First-principles data

In experiments on unstrained Cu2ZnSnS4 (I-4), the volume is 20.02 Å³/atom (293 K, diffraction). At the SG4 level, copper zinc tin sulphide (I4̄, tetragonal) (-1.2% uniaxial strain along [110]) shows a volume of 19.3 Å³/atom.

At the HSE06 hybrid DFT level, Ga₂B₂NAs₃ (Amm2, orthorhombic) shows an E_form of 0.15 eV atom⁻¹.

According to DFT (PBEsol), CdMnTe₂ (Cm, monoclinic) has a hole eff. mass (directional harmonic avg.) of 0.495 m_e and a maximum local spin moment of 4.007 μ_B.

At the EAM (force field) level, Co₃Cu (P6₃/mmc, hexagonal) shows a modulus of rigidity (Hill average) of 65.35 GPa, a Young's modulus E in the Hill approximation of 174.1 GPa, a c11 of 257.9 GPa, a c12 of 144.9 GPa, a c13 of 106.5 GPa and a c33 of 322.2 GPa.

According to r2SCAN meta-GGA, Hf₃TiPt₆ (Amm2, orthorhombic) (-1% biaxial strain in the (001) plane) has a volume of 16.9 Å³/atom.

At the HSE12 level, LiZrCoPb (P4₂/mmc, tetragonal) shows a theoretical bandgap of 0.00 eV.

At the PBEsol+DMFT level, ScTi₄In₅ (P4/mmm, tetragonal) shows a largest paramagnetic-state d-shell local moment at long times of 0.410 μ_B, a maximum instantaneous local moment of a d shell of 1.686 μ_B and a m*/m_band of 1.312.

According to DFT-LDA, Cu3Cd2AsO6 (C2/m) (remark: doubtful: it includes the strain energy of another functional's geometry) has an E_form of -1.12 eV atom⁻¹.

According to r²SCANh, MgB4 (Pnma) (+3.6% biaxial strain in the (001) plane, other dimensions held) has a theoretical bandgap of 0.66 eV.

According to rVV10, HfVSn₂S₈ (P3m1, trigonal) (spins alternating (0001) planes) has a volume of 22.1 Å³/atom.

At the r2SCAN meta-GGA level, Mg3La3NiPd2 (P-62m) shows an E_form of -0.51 eV atom⁻¹.

According to r²SCAN+D3(BJ), 4Hc-tantalum(IV) selenide (+4.5% shear strain between [11-20] and [0001]) has an avg. NN distance rNN of 2.589 Å, a min. Se–1NN distance of 2.587 Å and a maximum first-shell bond length around selenium of 2.599 Å.